HSE06 predicts that HfTi2N (space group Cmmm) has a formation energy from the elements of -1.1 eV/atom.
HISS gives Cd1 F6 Th1 (space group Fm3̄m, cubic) a theoretical direct band gap of 9.212 eV, a hole eff. mass (directional harmonic avg.) of 0.913 m₀, a Hill shear modulus of 20.66 GPa, a Hill-averaged Young's modulus of 56.08 GPa, a C11 of 150.4 GPa and a C12 of 23.07 GPa.
LDA gives Hg3 S1 Se2 Te1 Zn1 (space group Cm, monoclinic) (remark: doubtful: it includes the strain energy of another functional's geometry) a formation energy from the elements of -0.3 eV/atom.
r2SCAN gives Al2 Ga1 N3 (space group P3̄m1, trigonal) (external pressure of 12 GPa) a volume change of -4.051 %.
PBEsol gives In3 Sb1 Te2 (space group Immm, orthorhombic) (external pressure of 2 GPa) a softest optical mode frequency at q = 0 (negative if unstable) of 42.37 1/cm.
r²SCAN+D3(BJ)-ATM predicts that orthorhombic KNbO₃ (-0.8% (010) biaxial strain) (remark: without LO-TO splitting) has an ω_max(Γ) of 597 1/cm. Measurements on unstrained KNbO3 (orthorhombic perovskite, Amm2) find a highest zone-centre phonon of 600 cm⁻¹ (ceramic, 300 K, Raman).
LDA predicts that skippenite (Bi2Se2Te) (space group R-3m) (+1.5% biaxial strain in the (0001) plane, other dimensions held) (remark: without LO-TO splitting) has an ω_max(Γ) of 161 1/cm. In experiments on unstrained Bi2Se2Te (rhombohedral tetradymite-type, R-3m), the highest zone-centre phonon is 159 cm⁻¹ (300 K, polarised micro-Raman).
PBEsol predicts that ScLaYAg (space group P4mm) has an ab-plane ρ × λ of 10.11 10⁻¹⁶ Ω m², a ρ0λ along c of 17.52 10⁻¹⁶ Ω m², a Poisson's ratio (Voigt–Reuss–Hill average) of 0.270, a longitudinal wave velocity of the polycrystalline aggregate of 3.617 km s⁻¹, a shear sound speed (polycrystalline) of 2.030 km s⁻¹ and a θD^el of 227.9 K.
HSE06+D3(BJ) predicts that H3 Nb2 S6 Ta1 (space group Cm, monoclinic) (in the unit cell of TaNb₂Se₆H₃) has a theoretical band gap Eg of 2.4 eV.
HSE06 gives Bi2 La1 Mg1 Ni2 (space group P3̄m1, trigonal) a mean atomic volume of 21 Å³/atom.
HSE06 gives K1 O3 Ti1 (space group C2/m, monoclinic) (remark: without LO-TO splitting) an ω_max(Γ) of 970 1/cm.
GFN1-xTB (tight binding) predicts that Ga1 N1 (space group R3m, rhombohedral) ((0001) biaxial strain, ε∥ = +1.6%, ε⊥ = 0) has a strain energy of 4.756 meV atom⁻¹ and an average in-plane normal stress (+ tensile, − compressive) of 3.538 GPa.
PBEsol predicts that Ag2 Ba1 Ga1 Mg1 (space group Imm2, orthorhombic) has an electron-phonon resistivity at 300 K of 35 μΩ-cm.
MACE-MPA-0+D3(BJ) (machine-learned potential) predicts that Al1 In1 S6 Si2 (space group Cm, monoclinic) (uniaxial [100] strain of +2.4%) (remark: without LO-TO splitting) has an ω_max(Γ) of 503 1/cm.
LDA predicts that Al1 Cu2 In1 Se4 (space group I4̄, tetragonal) ((001) biaxial strain, ε∥ = +1.5%, ε⊥ = 0) has a strain energy of 4.433 meV atom⁻¹ and an average in-plane normal stress (+ tensile, − compressive) of 2.236 GPa.
PBEsol gives C1 Cd1 Hf1 Sc2 (space group P4/mmm, tetragonal) a theoretical band gap Eg of 0.0 eV.
PBEsol gives S1 Te5 Zn6 (space group C222, orthorhombic) an electron effective mass of 0.10 m₀.
GW (G0W0 from r²SCAN) gives 1T-HfS2 (space group P-3m1) (+1.5% biaxial strain in the (0001) plane, other dimensions held) a theoretical direct band gap of 3.146 eV.
PBEsol gives stannite-type Cu₂ZnSnSe₄ (uniaxial [110] strain of -1.6%) an a-axis lattice constant of 5.617 angstrom, a c-axis lattice parameter of 11.42 angstrom, a ρ of 5.780 g/cm^3, an average nearest-neighbor distance of 2.412 angstrom, a shortest Sn–neighbor distance in the first coordination shell of 2.585 angstrom and a largest Sn–ligand distance in the first coordination shell of 2.592 angstrom. In experiments on unstrained Cu2ZnSnSe4 (stannite, I-42m), a = 5.681, c = 11.34 Å (300 K) and the density is 5.67 g/cm³ (298 K).
PBEsol predicts that Al4 N1 P3 (space group P4̄3m, cubic) has an incompressibility of 104 GPa.
r²SCAN+D3(BJ) gives Hg1 Mg1 S2 (space group R3̄m, rhombohedral) a hole eff. mass (directional harmonic avg.) of 1.092 m₀.
r2SCAN gives SnGeSi4 (space group I-4m2) (remark: doubtful: two programs disagree under PBEsol) a lattice thermal conductivity κL along c at room temperature of 28.77 W/(m·K).
PBEsol predicts that Cu3 K1 S2 (space group P3̄m1, trigonal) has a static dielectric constant of 8.
HISS gives As2 Ga3 In1 N2 (space group R3m, rhombohedral) a theoretical band gap Eg of 0.0 eV.
MGGAC gives Cd2 P3 Sb1 Sn2 (space group C2, monoclinic) an electron effective mass of 0.11 m₀.
r2SCAN predicts that Ca3 F8 Pb1 (space group Pm3̄m, cubic) ((001) biaxial strain, ε∥ = +1.6%, ε⊥ = 0) (remark: without LO-TO splitting) has an ω_max(Γ) of 383 1/cm.
PBEsol+DMFT predicts that La2NiZn (space group Amm2) (at 3 GPa) has a largest long-lived d-shell local moment in the paramagnetic state of 0.050 Bohr magnetons, a largest instantaneous d-shell moment m_inst of 1.006 Bohr magnetons and a quasiparticle mass enhancement of 1.062.
GFN1-xTB (tight binding) gives B1 In3 P4 (space group Pmm2, orthorhombic) (remark: without LO-TO splitting) an ω_max(Γ) of 612 1/cm.
WC gives O4 Si1 Ti1 (space group F4̄3m, cubic) (+3% (001) biaxial strain) a theoretical direct band gap of 4.059 eV.
PBEsol predicts that Ag1 Rb1 S2 Zn1 (space group C2/c, monoclinic) (in the unit cell of RbNaZnS₂) has a theoretical band gap Eg of 0.9 eV. As measured, unstrained Ag1 Rb1 S2 Zn1 (alloy, I4/mmm) has a band gap of 2.05 eV (UV-vis diffuse reflectance).
r²SCAN+rVV10 gives LaCu2Ag3 (space group P6/mmm) a mean atomic volume of 19 Å³/atom.
r2SCAN predicts that CuVN2 (space group R-3m) (remark: doubtful) has a formation energy from the elements of -0.2 eV/atom.